Calculations on Au2CdGeTe4 in I-42m (on the lattice of Au2CdSiTe4) with HSE12s yield a computed band gap of 0.00 eV.

Calculations on AlB2-type hafnium diboride (+3% uniaxial strain parallel to [11-20]) with TPSS yield an electronic DOS in a window of about ±0.2 eV centered on the Fermi energy of 0.099 states/eV per atom, a strain energy per atom of 15.01 meV/atom and a uniaxial normal stress (compression negative) of 16.05 GPa.

With r²SCAN+D3(BJ), we obtain for BeRbCl3 in Cmc2_1, no. 36 (+2.4% uniaxial strain parallel to [001]) a V/N of 25.8 Å3/atom.

With WC, we obtain for wurtzite GaN in P63mc (+2.4% uniaxial strain along [11-20]) a V/N of 11.9 Å3/atom. When unstrained GaN (P63mc) is measured, the volume is 11.52 Å³/atom (diffraction).

With HISS, we obtain for Zn2AgZr in F-43m, no. 216 a computed band gap of 0.00 eV.

Calculations on Ga2Ni3W in P4/mmm, no. 123 with PBEsol (remark: without LO-TO splitting) yield a highest-frequency Γ mode without LO–TO splitting of 239 cm-1.

With PBEsol, we obtain for RbClF in I4/mmm, no. 139 (remark: doubtful) a hole effective mass (harmonic mean over directions) of 3.536 m_0.

Calculations on RhIrCaO6 in P312, no. 149 with PBEsol yield a bulk modulus of 103 GPa.

Calculations on SnGeSi4 in Imm2, no. 44 with PBEsol yield a bulk modulus of 77 GPa.

With r2SCAN, we obtain for Sn2WZrSe4S4 in P-1, no. 2 a ΔHf of -0.71 eV/atom.

Calculations on Ga2NbMg in P4/mmm, no. 123 with PBEsol+DMFT yield a maximum dynamically screened moment of a d shell in the paramagnetic state of 0.161 Bohr magnetons, a maximum short-time (τ = 0) d-shell moment of 1.725 Bohr magnetons and a QP mass enhancement of 1.099.

With PBEsol, we obtain for calcium metavanadate (CaV2O6) in C2/m, no. 12 (+1% uniaxial strain parallel to [001]) a strain energy per atom of 0.296 meV/atom and a uniaxial normal stress (compression negative) of 0.575 GPa.

Calculations on Fr2Ga2Sb2O in C2/m with r²SCANh yield a computed band gap of 0.95 eV.

With SevenNet-l3i5 (machine-learned potential), we obtain for CuCa2O2F2 in I4/mmm, no. 139 a lowest optical phonon frequency at Γ (imaginary shown as negative) of -102.4 cm-1.

With PBEsol on HSE06 bands + spin-orbit coupling, we obtain for AlN in Fm-3m (-1.5% biaxial strain in the (111) plane) an isotropically averaged electron mobility μe at 300 K of 579.1 cm²/(V s), an electron mobility at 300 K averaged over directions in the strained plane of 453.2 cm²/(V s), an electron mobility perpendicular to the strained plane at 300 K of 831.1 cm²/(V s), a hole mobility μh at 300 K (averaged over directions) of 111.3 cm²/(V s), an average hole drift mobility in the plane of strain at 300 K of 146.2 cm²/(V s) and a hole mobility perpendicular to the strained plane at 300 K of 41.59 cm²/(V s). Measurements on unstrained AlN (P63mc) find an electron mobility of 426 cm²/(V s). Measurements on unstrained AlN (wurtzite, P63mc) find a hole mobility of 14 cm²/(V s) (300 K, intrinsic).

With PET-MAD-S 1.6+D3(BJ) (machine-learned potential), we obtain for ZnBa2AsP in Ima2, no. 46 a G_VRH of 14.94 GPa, a Hill-averaged Young's modulus of 40.43 GPa, a Γ-point frequency of the computational cell's topmost phonon branch of 259.9 cm-1, an enthalpy of mixing ΔH_mix from the Ibam end members Ba2ZnAs2 and Ba2ZnP2 of 2.500 meV/atom, a Poisson's ratio νH in the Hill approximation of 0.353 and an aggregate compressional wave velocity VP of 3.576 km/s.

Calculations on MgO2 in Cmcm with HSE06 yield a computed band gap of 3.95 eV. When MgO2 (Pa-3) is measured, the optical gap is 4.41 eV (nanostructure, UV-Vis absorption).

With WC, we obtain for Al3Zn3Cu3Ni2Co in Cmm2, no. 35 an electronic DOS in a window of about ±0.4 eV centered on the Fermi energy of 0.439 states/eV per atom.

Calculations on TiNbN in P4/nmm, no. 129 with vdW-DF3-opt2 yield a V/N of 12.9 Å3/atom.

With PBEsol, we obtain for ordered Sr0.75Ca1.25As in C2, no. 5 a lowest optical phonon frequency at Γ (imaginary shown as negative) of 21.16 cm-1.

With N12-SX, we obtain for RbPbH2 in C2 a conduction-band effective mass of 0.36 m_0.

With r2SCAN, we obtain for Al4SiGe3P4 in Cm (+1% biaxial strain in the (001) plane) a computed minimum vertical band gap of 0.896 eV.

Calculations on Fe3Cd2Si in R-3m, no. 166 ((0001) in-plane biaxial strain of +2.4%) with HSE12s yield a lowest optical phonon frequency at Γ (imaginary shown as negative) of 91.14 cm-1.

Calculations on Zn2AgLa in F-43m, no. 216 (cell parameters taken from ScAgZn2) with HSE06 yield a computed band gap of 0.00 eV.

Calculations on BaLaH5 in C2/c with GW (G0W0 from HSE06) yield a computed minimum vertical band gap of 4.092 eV.

Calculations on ordered MgSn0.5Si0.5N2 in I-42m, no. 121 (external pressure of 20 GPa) with PET-OMAD-S (machine-learned potential) yield a lattice thermal conductivity (κxx + κyy + κzz)/3 at 300 K of 53.07 W/mK, an in-plane (⊥ c) lattice thermal conductivity at 300 K of 57.68 W/mK, a c-axis phonon thermal conductivity κph at T = 300 K of 43.85 W/mK and an orientation-averaged phonon thermal conductivity at 300 K for isotopically pure material of 59.54 W/mK.

Calculations on GaPt2Ti2Sb in I-42d, no. 122 with DD-RSH-CAM yield a computed band gap of 1.16 eV.

With r2SCAN, we obtain for Zn2PdNiAs2 in P-4m2, no. 115 (under uniaxial strain of +1.5% in the [100] direction, other dimensions fixed) a mean nearest-neighbour distance of 2.460 Å, a distance from nickel to the closest atom in its first coordination shell of 2.419 Å and a distance from nickel to the furthest atom in its first coordination sphere of 2.459 Å.

Calculations on Na3TeF in Pm-3m, no. 221 (under uniaxial strain of +3.6% in the [111] direction, other dimensions fixed) with r2SCAN (remark: without LO-TO splitting) yield a highest-frequency Γ mode without LO–TO splitting of 220 cm-1.

With LDA, we obtain for In3Hg2Cu3Te8 in P-4, no. 81 (remark: doubtful: it includes the strain energy of another functional's geometry) a ΔHf of -0.18 eV/atom.

With WC, we obtain for Sc2PBi in P6_3/mmc, no. 194 (external pressure of 0.5 GPa) an electronic DOS in a window of about ±0.2 eV centered on the Fermi energy of 0.522 states/eV per atom.

Calculations on BaLi2P2 in I4/mmm, no. 139 with vdW-DF-C09 yield a ΔHf of -0.94 eV/atom.